DFT results

formula & space group & system & functional & remark & result & experimental value \\
\hline
L11 CuNi & R$\bar{3}$m & [0001] axis strained uniaxially by +3% & DFT (PBEsol) & doubtful & electronic DOS in a window of about ±0.2 eV centered on the Fermi energy 0.835 states/eV per atom; spin polarization near the Fermi level -17.27 % & - \\
WC-type niobium(III) nitride & P$\bar{6}$m2 & -1.5% equibiaxial strain in (0001) & DFT (PBEsol) & - & electronic DOS in a window of about ±0.2 eV centered on the Fermi energy 0.109 states/eV per atom; total energy per atom referenced to zero strain 12.11 meV per atom; avg. in-plane stress (+ = tension) -12.20 GPa & - \\
HfCoNiSi2 & I-4m2 & +1.5% biaxial strain in the (100) plane, other dimensions held & DFT (PBE) & - & electronic DOS in a window of about ±0.2 eV centered on the Fermi energy 0.533 states/eV per atom; spin polarization near the Fermi level 7.29 %; maximum local spin moment 0.598 μ_B & - \\
Cu & Fm-3m & - & DFT (PBEsol) & - & electronic DOS in a window of about ±0.2 eV centered on the Fermi energy 0.297 states/eV per atom; ⟨v$_{F}$⟩ 10.96 10⁵ m/s; Hill shear modulus 58.55 GPa; Young's modulus (Voigt–Reuss–Hill average) 157.0 GPa; stiffness matrix element C11 204.3 GPa; stiffness matrix element C12 144.6 GPa & shear modulus 45 GPa (approximate), Young's modulus 120 GPa (fcc), C11 168.4 GPa (single crystal, 300 K), C12 121.4 GPa (A1, single crystal, 298 K, adiabatic) \\